When CsRbPb2STe2 in Cm is calculated with PBEsol, the volume per atom is 41.5 Å³ per atom.

When CsAg2RhF6 in R-3 is calculated with PBEsol, the volume per atom is 17.4 Å³ per atom.

When ordered Cs1.5Rb0.5PdTeSe in No. 1 is calculated with r2SCAN, the volume per atom is 35.2 Å³ per atom.

We ran r2SCAN on Ga2Se2Te in No. 71 and found that its volume per atom is 25.0 Å³ per atom. In the lab, Ga2Se2Te (I41md) shows a volume of 28.26 Å³/atom (diffraction).

When IrZn2 intermetallic in No. 225 is calculated with r2SCAN, the volume per atom is 16.6 Å³ per atom.

We ran r²SCAN-L on AuInAg2 intermetallic in No. 99 and found that its volume per atom is 19.4 Å³ per atom.

We ran PBEsol on Au2ZnSnS3Te in No. 8 and found that its volume per atom is 23.9 Å³ per atom.

When Ti2NbMo3 intermetallic in No. 6 is calculated with HSE06, the volume per atom is 16.0 Å³ per atom.